Calculated properties

According to r²SCAN, V6PtSi [Pm-3] has an incompressibility of 222 GPa.
According to r²SCAN, UWB4 [Cmmm] has an incompressibility of 240 GPa.
According to r²SCAN, β-molybdenum diboride has an incompressibility of 312 GPa. In experiments on MoB2 (R-3m), the bulk modulus is 299 GPa (powder, synchrotron XRD in a diamond anvil cell).
At the PBE level, La6Mg7Ag5 [P-62m] shows an incompressibility of 44 GPa.